Simulation summary

r2SCAN predicts that Pb2HfTiO6 (space group R3) (on the lattice of Pb2HfZrO6) has an average nearest-neighbor distance of 2.066 Å and an average distance from the Ti site to its 6 nearest neighbors of 1.998 Å.
PBEsol gives Mo2RhNi (space group P4/mmm) (remark: without LO-TO splitting) an ω_max(Γ) of 220 1/cm.
HSE06+D3(BJ) gives Hf2TiS2Se4 (space group P3m1) (-4.5% biaxial strain in the (0001) plane) a DOS near E_F (about ±0.2 eV) of 0.094 states/eV per atom.
PBEsol gives ordered SrS0.5Se0.5 (space group R-3m) a G_H of 31.70 GPa, a Hill-averaged Young's modulus of 78.24 GPa, an elastic stiffness coefficient c11 of 88.76 GPa, an elastic stiffness coefficient c12 of 25.10 GPa and an elastic stiffness coefficient c13 of 33.29 GPa.
vdW-DF3-opt1 gives W2Ti2Ge3Si5 (space group P4mm) a calculated electronic band gap of 0.00 eV.
HSE03 gives InGaMgO4 (space group Imma) a calculated electronic band gap of 3.65 eV.
r2SCAN gives TiAlAg2 (space group Cmcm) a calculated electronic band gap of 0.00 eV.
HSE06 gives Ir2InGe (space group P4/mmm) a DOS near E_F (about ±0.2 eV) of 0.199 states/eV per atom, an average band velocity magnitude at E_F of 8.755 10⁵ m/s, a G_H of 49.28 GPa, a Hill-averaged Young's modulus of 137.4 GPa, an elastic stiffness coefficient c11 of 409.0 GPa and an elastic stiffness coefficient c12 of 105.8 GPa.
r2SCAN+rVV10 gives HfTe2 (space group P63mc) (+2% biaxial strain in the (0001) plane) a cell length a of 4.051 Å, a lattice parameter c of 13.61 Å, a D_calc of 7.449 g/cm^3, an average nearest-neighbor distance of 2.897 Å, a smallest first-neighbour distance of hafnium of 2.896 Å and a distance from hafnium to the furthest atom in its first coordination sphere of 2.901 Å.
r2SCAN gives CaSnF6 (space group P312) (at 4 GPa) a static ε_r of 6.1.
PBEsol gives Sc2HfAlC (space group P4/mmm) a lowest zone-center optical phonon frequency (negative if imaginary) of 160.4 1/cm, a basal-plane resistivity due to electron-phonon scattering at room temperature of 26.08 μΩ·cm, a phonon contribution to the c-axis resistivity at room temperature of 20.43 μΩ·cm, an electron-phonon coupling constant λ of 0.203 and an electron MFP at room temperature of 8.889 nm.
mBEEF gives NaLiTa2S4 (space group P-3m1) a calculated electronic band gap of 0.88 eV.
MACE-MPA-0 (machine-learned potential) predicts that TiAg3Te4 (space group P-43m) (remark: without LO-TO splitting) has an ω_max(Γ) of 225 1/cm.
HISS gives K2BaMo2O8 (space group R-3m) an average volume per atom of 17.3 Å³/atom.
revTPSS gives Mg2Ge (space group Pnma) (remark: doubtful: it includes the strain energy of another functional's geometry) a relative energy vs. the Fm-3m polymorph of 27.48 meV per atom.
PBEsol predicts that RbBaF3 (space group R3c) has an average volume per atom of 23.1 Å³/atom.
r2SCAN predicts that ordered HgS0.75Te0.25 (space group P-4m2) has a calculated electronic band gap of 0.00 eV.
r2SCAN predicts that K2AsBr5 (space group C2) has an enthalpy of formation of -1.31 eV per atom.
PBEsol gives In4GaP2Sb3 (space group R3m) (remark: without LO-TO splitting) an ω_max(Γ) of 306 1/cm.
WC predicts that NaTlSe2 (space group P-6m2) has a lowest zone-center optical phonon frequency (negative if imaginary) of 66.75 1/cm.
r2SCAN predicts that famatinite Cu3SbS4 (+2.4% biaxial strain in the (100) plane) has a DOS near E_F (about ±0.2 eV) of 0.166 states/eV per atom, an E_strain of 5.586 meV per atom and an average in-plane stress (tensile positive) of 1.905 GPa.
DD-r2SCANH gives MgWO4 (space group Cmcm) a calculated direct band gap of 7.764 eV. Measurements on MgWO4 (wolframite, monoclinic, P2/c) find a band gap of 4.06 eV.
PBEsol predicts that NaPN2 (space group I-42d) (on the lattice of CuPN2) (remark: without LO-TO splitting) has an ω_max(Γ) of 1202 1/cm.
r2SCAN predicts that Ca3AlO (space group Pm-3m) (-0.5% uniaxial strain along [110]) has a DOS near E_F (about ±0.2 eV) of 0.637 states/eV per atom.
OFR2 gives LaScNi2Sn2 (space group P-3m1) (at 1 GPa) an average volume per atom of 20.3 Å³/atom.
r2SCAN gives Cd4HgSeTe4 (space group R3m) an enthalpy of formation of -0.52 eV per atom.
MACE-MPA-0+D3(BJ) (machine-learned potential) gives CsNaTa2O6 (space group Fm-3m) a G_H of 113.0 GPa, a Hill-averaged Young's modulus of 281.1 GPa, an elastic stiffness coefficient c11 of 373.1 GPa, an elastic stiffness coefficient c12 of 86.86 GPa, an elastic stiffness coefficient c44 of 96.51 GPa and a Poisson's ratio (Voigt–Reuss–Hill average) of 0.243.
r2SCAN gives CdTiN2 (space group R-3m) an average volume per atom of 11.3 Å³/atom.
HSE06 gives SrZrPt2 (space group P4/mmm) an average volume per atom of 21.8 Å³/atom.
optB86b-vdW predicts that Sb2S2Te (space group R-3m) (-1.5% biaxial strain in the (0001) plane) has an E_strain of 3.456 meV per atom and an average in-plane stress (tensile positive) of -1.372 GPa.
HSE06 predicts that Mg2Ga3 (space group R-3m) has an average volume per atom of 19.2 Å³/atom.
GFN1-xTB (tight binding) predicts that Ga2Al2BP5 (space group R3m) has an average volume per atom of 20.0 Å³/atom.